First-principles data

| crystal | symmetry | functional | remark | formation energy from the elements [eV/atom] | observed |
|---|---|---|---|---|---|
| BeHg₃S₄ | Amm2 | r2SCAN | doubtful | -0.36 | - |
| YBiO₃ | R-3 | MS0 | - | -2.47 | - |
| Ta₂Ru | I4/mmm | vdW-DF2 | doubtful: it includes the strain energy of another functional's geometry | -0.22 | - |
| Mg₂Pd₃Sb | P-3m1 | PBEsol | - | -0.65 | - |
| Cd₃Zn₂HgO₆ | C2/m | TM | doubtful: it includes the strain energy of another functional's geometry | -1.06 | - |
| Ni₉GeSb₂ | P4/mmm | r2SCAN | - | -0.13 | - |
| Y₃Rh₂PdIn₃ | P-62m | r2SCAN | - | -0.87 | - |
| Sn₄Se₅ | I4/m | HSE06 | doubtful: it includes the strain energy of another functional's geometry | -0.34 | - |
| AcAt₃ | P6₃/m | SCAN+rVV10 | doubtful: it includes the strain energy of another functional's geometry | -1.74 | - |
| In₄Ag₇AuBi₂Sb₂ | Cm | PET-OMAD-S (machine-learned potential) | - | 0.01 | - |
| MnIrCoGe | F-43m | rVV10 | doubtful: it includes the strain energy of another functional's geometry | -0.13 | - |
| NbNi3 | Pmmn | r2SCAN | - | -0.28 | formation enthalpy = -130 kJ/mol (give or take 0.049, by calorimetry) |
| Sc₃AlSe₄Te₂ | C2 | HSE06 | - | -1.47 | - |
| Sr₃CaIr₂Rh₆ | R3m | r2SCAN | - | -0.34 | - |
| Rh3Pt | P4/mmm | PET-OMat-S (machine-learned potential) | - | -0.02 | - |
| GeBi₂S₄ | R-3m | r2SCAN+rVV10 | - | -0.41 | - |